Simulation summary

compound	space group	case	method	calculated bandgap energy [eV]	experiment
tetragonal NaAlSi	P4/nmm	+1% biaxial strain in the (110) plane, other dimensions held	PBE	0.00	unstrained NaAlSi (P4/nmm): band gap = 0 eV (a metal, no gap)
trigonal GaAlBN3	P3m1	at 10 GPa	PBE	2.86	-
trigonal Hf3TaNb2C6	P-3m1	+1.2% biaxial strain in the (11-20) plane	PBE	0.00	-
ordered W0.5Mo0.5O3	-	2D sheet	r²SCAN	1.40	-
monoclinic Pt3PdGeSi3	Pm	-	r2SCAN+rVV10	0.00	-
In2TeSe	P4/mmm	at 6 GPa	LDA	0.00	-
monoclinic CaTlGaN2	Cm	-	PW91	0.62	-
hexagonal SnTe	P6_3/mmc	-	PW91	0.00	SnTe (rock-salt, Fm-3m): band gap = 0.3 eV (0 K, direct)
monoclinic ordered Sn0.5Ge0.5O	Cm	-	HSEsol	2.26	-
cubic WMn2Al	Fm-3m	-	PBE	0.00	-
spinel CdAl2O4	Fd-3m	-	LDA	2.70	-
Ga3V3N8	P-6	-0.8% uniaxial strain along [11-20]	r²SCAN	0.21	-